First-principles data

formula	space group	experiment	theory	volume [Å³/atom]
KScS2	No. 166	volume 22.76 Å³/atom (292 K, diffraction)	PBE	23
Lu3CuSiS7	No. 173	-	r2SCANh	19